Simulation summary

At the r²SCAN level, orthorhombic Pb2RhLi [#63] shows a calculated energy gap of 0.00 eV.

At the RPBE level, orthorhombic MoZrSi [#62] shows a RPBE adsorption energy of H of -0.93 eV.

At the r²SCAN level, fcc Th shows a rigidity modulus of 41 GPa and a Young's modulus of 99 GPa. In the lab, it shows a shear modulus of 29.03 GPa (polycrystal, averaged literature data, extrapolated to 0 K with empirical linear temperature law) and a Young's modulus of 71 GPa (298 K).

At the r²SCAN level, monoclinic Cd11Hg12BO24 [#12] shows a formation enthalpy of -0.81 eV/atom.

At the r2SCAN+rVV10 level, PbLa2O2 [I4/mmm] shows a density of 7.19 g/cm³, a ΔE vs. competing phases of -37 meV/atom, an energy of cohesion of 6.24 eV/atom and a density of states at the Fermi energy of 0.31 per eV per atom.

At the r²SCAN level, orthorhombic OsSn11O24 [#47] shows a maximum local moment m_max of 1.02 Bohr magnetons, a spontaneous magnetization of 0.00 T and a min(E_non-FM) − EFM of -6 meV per magnetic atom.

At the r2SCAN+rVV10 level, the orthorhombic V2MnO5(010) surface [#63] (remark: about 0.9 eV less on a face of like energy) shows an electron affinity at the semilocal level of 5.12 eV and an ionisation potential from a semi-local functional of 5.62 eV.

According to r²SCAN, hexagonal BaZnBO3F [#174] has a density of 4.89 g/cm³, a ΔE vs. competing phases of 8 meV/atom and an energy of cohesion of 5.54 eV/atom.

At the r²SCAN level, the (10-11) surface of HfZr [P-6m2] shows an adsorption energy of the undissociated H2O molecule with the r²SCAN meta-GGA of -0.98 eV.

According to r²SCAN, cubic Hf [#225] has a formation enthalpy of 0.09 eV/atom.

According to r²SCAN, trigonal Zn5Te4Se [#156] has a calculated smallest valence-to-conduction band separation at the same k-point of 1.04 eV.

According to HSE06, orthorhombic ScCuBaS3 [#63] has a calculated smallest valence-to-conduction band separation at the same k-point of 2.04 eV, a calculated band gap with SOC of 1.80 eV, a density of 4.43 g/cm³ and a ΔE vs. competing phases of -58 meV/atom. When it is measured, the optical gap is 2.06 eV (at an unstated temperature, by diffuse reflectance, on a powder) and the band gap is 2.06 eV (powder, diffuse reflection spectroscopy).

At the r²SCAN level, the (201) surface of Tb2MgGe2 [P4/mbm] shows a surface formation energy of 1.27 J/m2.

At the r²SCAN level, the tetragonal Ga8PtHo2(112) surface [#123] shows an electron work function of 4.06 eV.

According to r²SCAN, the (21-30) surface of Ta2Nb [P-3m1] has a surface formation energy of 2.63 J/m2.

According to r²SCAN, bixbyite Y2O3 (spin polarization neglected) has a mean atomic volume of 14.9 Å³ per atom. In the lab, Y2O3 (Ia-3) shows a volume of 15.07 Å³/atom (298 K, diffraction).